DFT results

At the r2SCAN level, tetragonal Pb$_{4}$CdS$_{3}$Se$_{2}$ (#107) (+2.25% (110) biaxial strain) (remark: without LO-TO splitting) shows a highest optical phonon frequency at Γ of 221 1/cm.
According to TM, tetragonal VRuGa (#107) (remark: doubtful: the cell isn't fully relaxed) has an atomic volume of 13.4 A^3/atom.
At the r2SCAN level, tetragonal VMo$_{3}$Cu$_{4}$Al$_{4}$ (#107) (at 4 gigapascals) shows a wavenumber of the lowest-lying optical phonon at the Brillouin zone centre (negative if imaginary) of 17.49 1/cm.
According to TASK, cubic TiAuIn (#216) has an orientationally averaged effective hole mass (harmonic average) of 0.846 m_0.
According to PBEsol, tetragonal Li$_{6}$BiSb (#123) (1/1 SL) has an orientationally averaged effective hole mass (harmonic average) of 0.241 m_0, an isotropic shear modulus μ (Hill approximation) of 25.50 GPa, an E$_{VRH}$ of 60.40 GPa, a ν (Hill average) of 0.184, an aggregate compressional wave velocity V$_{P}$ of 3.884 km/s and an aggregate shear-wave velocity V$_{S}$ of 2.417 km/s.
At the MACE-MPA-0 (machine-learned potential) level, trigonal Zr$_{3}$C$_{2}$N (#164) shows an atomic volume of 12.8 A^3/atom.
According to SevenNet-0 (machine-learned potential), tetragonal BaSrGa$_{2}$Ge$_{2}$ (#99) has a heat of formation of -0.42 eV/atom.
According to HSE06, Ag2MoTa4W (Amm2) (with the lattice vectors of Ta4WMoRu2) has a theoretical E$_{g}$ of 0.00 eV.
According to HSEsol, alpha-aluminum has an electronic density of states near the Fermi level (within about 0.2 eV) of 0.321 states/eV per atom and a Fermi-surface average of v$_{F}$ of 16.84 10⁵ m/s.
According to LDA, Sc4Ti4SiGe3 (I4mm) (remark: doubtful: it includes the strain energy of another functional's geometry) has a ΔE$_{mix}$ vs. P4/nmm ScTiSi and P4/nmm ScTiGe of -0.206 meV/atom.
According to HSE06, tetragonal Ir$_{3}$Ge (#140) has an elastic constant C$_{33}$ of 538.6 GPa, an elastic constant C$_{44}$ of 128.1 GPa, a max. Γ phonon freq. (computed cell) of 294.3 1/cm, a ν (Hill average) of 0.312, an aggregate compressional wave velocity V$_{P}$ of 5.147 km/s and an aggregate shear-wave velocity V$_{S}$ of 2.688 km/s.
At the HSEsol level, cubic distrontium silicide (#225) (+1.6% biaxial strain parallel to (001), zero out-of-plane strain) shows a theoretical minimum direct band gap of 0.727 eV.
According to PBEsol, triclinic Bi$_{4}$Al$_{3}$GaO$_{12}$ (#2) (cell parameters taken from Y$_{4}$Al$_{3}$GaO$_{12}$) (remark: without LO-TO splitting) has a highest optical phonon frequency at Γ of 760 1/cm.
According to rVV10, rhombohedral TiSn$_{2}$Se$_{6}$ (#148) has a cell length a of 6.756 Å, a c of 17.49 Å, a mass density of 5.471 g/cm3 and an average nearest-neighbour interatomic distance of 2.656 Å.
According to MACE-MPA-0 (machine-learned potential), tetragonal TmAgSe$_{2}$ (#113) has a compression modulus of 49 GPa.
At the PBEsol level, tetragonal Zn$_{5}$S$_{4}$Te (#119) (remark: doubtful) shows a static ε$_{r}$ of 9.8.
At the HSE06 level, tetragonal HfAuCu (#129) shows an electronic density of states near the Fermi level (within about 0.2 eV) of 0.297 states/eV per atom.
According to HSE06, CeFe2P2 (I4/mmm) has an atomic volume of 13.8 A^3/atom.
According to MACE-MPA-0 (machine-learned potential), monoclinic SmGaSe$_{2}$ (#6) has an atomic volume of 23.8 A^3/atom.
According to PBEsol, monoclinic PbZn$_{3}$TeS$_{3}$ (#6) has a θ$_{D}$ from elastic constants of 206.7 K.
According to r²SCAN+D3(BJ), monoclinic GaSeBr (#11) has an atomic volume of 28.3 A^3/atom.
At the HSE06 level, cubic Al$_{3}$InSe$_{4}$ (#221) (uniaxial strain ∥ [110]: +1.6%) (remark: without LO-TO splitting) shows a highest optical phonon frequency at Γ of 188 1/cm.
According to PBEsol, orthorhombic Sn$_{2}$GeSiO$_{8}$ (#65) has a conduction-band effective mass of 0.23 m_0.
At the r²SCAN+rVV10 level, orthorhombic Ta$_{2}$Nb$_{2}$CN$_{3}$ (#38) shows an electronic density of states near the Fermi level (within about 0.2 eV) of 0.405 states/eV per atom.
According to r2SCAN, trigonal HgCd$_{5}$Se$_{2}$Te$_{4}$ (#156) has an orientationally averaged effective hole mass (harmonic average) of 0.173 m_0.
According to HSE06, Ta8Si3Ge (P422) has a compression modulus of 230 GPa.
According to HSE06, GaBP2 (P3m1) (-3% biaxial strain in the (0001) plane) has an atomic volume of 15.0 A^3/atom.
According to PBEsol, Hf2InS (R3m) has a compression modulus of 121 GPa.
At the PET-OMat-S (machine-learned potential) level, defect chalcopyrite cadmium aluminum selenide shows an atomic volume of 26.8 A^3/atom. When CdAl2Se4 (I-4) is measured, the volume is 25.20 Å³/atom (diffraction).
At the HISS level, tetragonal AgAuIn$_{2}$Se$_{4}$ (#82) shows an atomic volume of 27.5 A^3/atom.
At the PBEsol level, Ta3W2V (P4/mmm) shows a wavenumber of the lowest-lying optical phonon at the Brillouin zone centre (negative if imaginary) of 66.26 1/cm.
At the PBEsol level, trigonal Ru$_{2}$Al (#164) (remark: not the ground state) shows a magnetic moment of 0.33 μB per atom.